Calculated properties

At the r2SCAN+U level, MnO4Pr (I4_1/amd) shows a formation energy of -2.46 eV/atom.

At the r2SCAN+U level, PbSb2O6-type MnO6Sb2 shows a formation energy of -1.76 eV/atom.

According to r2SCAN, PtY3 (Pnma) (non-spin-polarized) has a formation energy of -0.75 eV/atom.

According to r2SCAN, FeGeTa (Pnma) has a formation energy of -0.28 eV/atom.

At the r2SCAN level, GeMn2Ni5 (P4/mmm) shows a formation energy of -0.23 eV/atom.

According to optB86b-vdW, BaAs3 (C2/m) has a formation energy of -0.69 eV/atom.

According to r2SCAN, CCr2 (Pbcn) has a formation energy of 0.00 eV/atom.

At the r2SCAN level, IrSiY (Pnma) shows a formation energy of -1.14 eV/atom.

According to r2SCAN, B3NbNi (Cmcm) has a formation energy of -0.54 eV/atom.

According to r2SCAN, AlCo4Fe (P3m1) has a formation energy of -0.23 eV/atom.

At the r2SCAN+U level, K3Mn2O8 (R-3m) shows a formation energy of -1.55 eV/atom.

According to r2SCAN, F2O2Sr2 (C2/m) has a formation energy of -3.15 eV/atom.

At the r2SCAN level, GaMnNi2 (I4/mmm) shows a formation energy of -0.39 eV/atom. Measurements on GaMnNi2 (Fm-3m) find a formation enthalpy of -119 kJ/mol, or -0.309 eV per atom (give or take 0.04, by high-temperature direct reaction calorimetry).

At the r2SCAN+rVV10 level, CaSe2Sn (P4/mmm) shows a formation energy of -1.39 eV/atom.

At the r2SCAN+rVV10 level, Al2Cl8Sn (C2/c) shows a formation energy of -1.67 eV/atom.

At the r2SCAN+rVV10 level, CaClHO (P6_3mc) shows a formation energy of -2.40 eV/atom.

According to PBEsol, G-phase Al16Co7Zr6 has a formation energy of -0.59 eV/atom.

At the r2SCAN level, Fe4Pt (I4/m) shows a formation energy of -0.17 eV/atom.

At the HSE06 level, Rb2CoPd2S4 (Fmmm) shows a formation energy of -0.88 eV/atom.

According to r2SCAN, Li2O4PbSi (I-42m) has a formation energy of -2.32 eV/atom.

According to r2SCAN+U, CrO8VW2 (C2/m) has a formation energy of -2.30 eV/atom.

At the r2SCAN level, S2SeZn3 (Cc) shows a formation energy of -0.93 eV/atom.

At the r2SCAN+U level, Fe6O13Sr4 (Iba2) shows a formation energy of -2.23 eV/atom.

According to r2SCAN, MnNi4Al3 (Im-3m) has a formation energy of -0.57 eV/atom.

At the r2SCAN level, HgPd5Se (P4/mmm) shows a formation energy of -0.23 eV/atom.

According to r2SCAN, NSnTi2 (P6_3/mmc) has a formation energy of -1.16 eV/atom.

According to r2SCAN, LaPtY2 (Pnma) (non-spin-polarized) has a formation energy of -0.72 eV/atom.

At the r2SCAN level, CdO6Sr2Te (C2/m) shows a formation energy of -2.17 eV/atom.

At the r2SCAN level, C5MoTi4 (R-3m) shows a formation energy of -0.80 eV/atom.

According to r2SCAN, α-Fe6Ga5 has a formation energy of -0.11 eV/atom.

At the r2SCAN level, B6Fe12Nd (R-3m) shows a formation energy of -0.17 eV/atom.

According to r2SCAN, O6Sc3Ti (R3) has a formation energy of -3.63 eV/atom.